Computed values

MgBePb2As4 (space group I-4) / PBEsol+SOC / calculated energy gap 0.00 eV
ZrP2O7 (space group Pnnm), (001) surface, 8.2 Å film / hybrid DFT (HSE06) / CBM depth below vacuum 4.98 eV
MgHg2Zn3Te6 (space group P3m1), neutral Te vacancy (site 5 of 6), 48-atom cell, from the pure elements / PET-MAD-S 1.6+D3(BJ) (machine-learned potential) / formation energy 1.98 eV
PdTe2 (space group Pnma) / DFT (r2SCAN) / D(E) averaged from about 0.4 eV below to about 0.4 eV above E_F 0.430 states/eV per atom
InAlSe2 (space group P-1, no. 2) / hybrid DFT (HSE06) / calculated energy gap 0.91 eV
CdIn2O4 (space group I41/amd), Na substituting for Cd, 1 in 4 / r²SCAN+D3(BJ)-ATM / net spin magnetisation per cell 0.995 μ_B / largest local magnetic moment (spin contribution) 0.131 μ_B
TaPtNiCu (space group I-4m2), (100) surface, 7.5 Å film / GAM (remark: doubtful: it includes the strain energy of another functional's geometry) / E_surf 2.40 J m⁻²
PtSbTe (space group P2_13, no. 198), bismuth substitutional on platinum (BiPt), 1 in 8 / r²SCAN+SOC / D(E) averaged from about 0.4 eV below to about 0.4 eV above E_F 0.433 states/eV per atom
GaAl3BAs5 (space group R3m, no. 160) / HSEsol / electron effective mass 0.14 m_0
AgAl6 (space group R-3m, no. 166), lead substitutional on silver (PbAg), 1 in 4 / r²SCAN+SOC / substitutional energy 1.66 eV
CaLa2Ir (space group R-3m, no. 166) / PET-OMAD-S (machine-learned potential) / formation enthalpy -0.38 eV/atom
NaNiO2 (space group P2_1/c, no. 14) / DFT (PBEsol) / volume per atom 9.8 Å³ per atom [experiment: NaNiO2 (C2/m): volume = 9.98 Å³/atom (diffraction)]
SrScPt2In (space group I-4m2, no. 119), magnesium substitutional on indium (MgIn), 1 in 5 / r²SCAN+SOC / substitutional energy 0.21 eV
Tl3In2I5 (space group C2/m, no. 12), neutral indium-on-thallium antisite (InTl) (site 2 of 2), 30-atom cell, from the pure elements / DFT (PBEsol) / formation energy 0.40 eV
CrCu8 (space group I4/mmm, no. 139) / r²SCAN+rVV10 / calculated energy gap 0.00 eV
YCu2Bi2Te2O4 (space group I4/mmm, no. 139) / rVV10 / D(E) averaged from about 0.4 eV below to about 0.4 eV above E_F 0.178 states/eV per atom
Ba2SrIn2As4(010) (space group C2/m, no. 12), 4.3 Å film / DFT (PBEsol) / CBM depth below vacuum 2.71 eV
GaSe (space group P-6m2, no. 187) / r²SCAN+D3(BJ) / unit-cell parameter a 3.757 Å / unit-cell edge length c 16.07 Å [experiment: a = 3.755, c = 15.946 Å (ε (2H))]
Au2Al(001) (space group Pnma, no. 62), 17.7 Å film / hybrid DFT (HSE06) (remark: doubtful: it includes the strain energy of another functional's geometry) / E_surf 1.25 J m⁻²
Ta3Mn3Co3Al2Ga (space group Imm2, no. 44) / DFT (r2SCAN) (remark: doubtful) / electron effective mass 1.18 m_0
MnPd2O6 (space group P-31m, no. 162) / r²SCAN+rVV10 / hole conductivity effective mass (directional harmonic mean) 3.012 m_0 / VRH shear modulus G 52.69 GPa / modulus of elasticity (Hill average) 130.5 GPa / elastic modulus C11 353.8 GPa / elastic modulus C12 90.75 GPa / elastic modulus C13 30.63 GPa
Rb2LiCrBr6(10-10) (space group P-3m1, no. 164), 6.3 Å film / PBEsol+SOC (remark: doubtful: it includes the strain energy of another functional's geometry) / E_surf 0.10 J m⁻²
Ta5W4Mo (space group P4/mmm, no. 123), hafnium substitutional on tantalum (HfTa) (site 3 of 3), 1 in 20 / SG4 / D(E) averaged from about 0.4 eV below to about 0.4 eV above E_F 0.802 states/eV per atom
PtS (space group P4_2/m, no. 84), lutetium substitutional on platinum (LuPt) (site 1 of 3), 1 in 16 / MS-PBEl (remark: doubtful: it includes the strain energy of another functional's geometry) / substitutional energy -2.59 eV